Calculated properties

r2SCAN run on rhombohedral LiMnF₃ (No. 148), (112̄0)-plane biaxial strain: -0.5% finished: volume per atom = 11 Å³/atom
GFN1-xTB (tight binding) run on monoclinic Ga₂AlAs₃ (No. 8), -0.5% [100] uniaxial strain finished: volume per atom = 23 Å³/atom
MACE-MPA-0+D3(BJ) (machine-learned potential) run on trigonal Sn₃S₄Se₂ (No. 156), (0001)-plane biaxial strain: +3.6% finished: volume per atom = 25 Å³/atom
r²SCAN+rVV10 run on CuSe (P4/nmm) finished: volume per atom = 19 Å³/atom; vs observed: CuSe (P63/mmc): volume = 19.31 Å³/atom (diffraction)
PBE+D3(BJ) run on monoclinic TiSn₃S₈ (No. 6), (001)-plane biaxial strain: +0.8% finished: volume per atom = 22 Å³/atom
PBE run on orthorhombic SmFeAl (No. 38) finished: volume per atom = 19 Å³/atom
PBEsol run on orthorhombic Li₅PS₄Cl₂ (No. 38) finished: volume per atom = 18 Å³/atom
r2SCAN run on monoclinic GaAlTe₃ (No. 12) finished: volume per atom = 29 Å³/atom